DFT results

gray tin (tin)
functional: DFT-r2SCAN
cohesive energy: 3.26 eV per atom
measured: cohesive energy 72.2 kcal/mol (α (grey tin), heat of sublimation)

NASICON-type O$_{12}$P$_3$RbTi$_2$
functional: PBE0
lattice constant a: 8.337 Å
lattice constant c: 23.543 Å
measured: a = 8.29, c = 23.53 Å (295 K, diffraction)

rock salt strontium oxide
functional: RPBE
TO phonon at Γ: 172 cm⁻¹
measured: zone-centre TO phonon 227 cm⁻¹

Fe2VSn [Fm-3m]
functional: MACE-MPA-0 (a learned potential that was trained on PBE), at its own relaxed structure and not DFT's
volume: 13.3 Å³ per atom
measured: volume 13.23 Å³/atom (diffraction)